{"compound": "HfWC", "space_group": "P31m", "method": "DFT-r2SCAN", "formation enthalpy [eV atom⁻¹]": -0.5}
{"compound": "orthorhombic CaHN", "space_group": "Pnma, orthorhombic", "system": "lattice parameters set to SrHN values", "method": "evGW0@r2SCAN", "calculated minimum direct band gap [eV]": 3.521}
{"compound": "LiNi2IO6", "space_group": "R3", "method": "DFT-r2SCAN", "remark": "doubtful", "directionally averaged hole effective mass (harmonic mean) [mₑ]": 3.145}
{"compound": "Y2Fe2CSi2", "space_group": "C2/m", "system": "at 1.5 GPa", "experimental value": "Y2Fe2CSi2 (C2/m) at ambient pressure: band gap 0 eV (a metal, no gap)", "method": "DFT-HSE06", "calculated Eg [eV]": 0.0}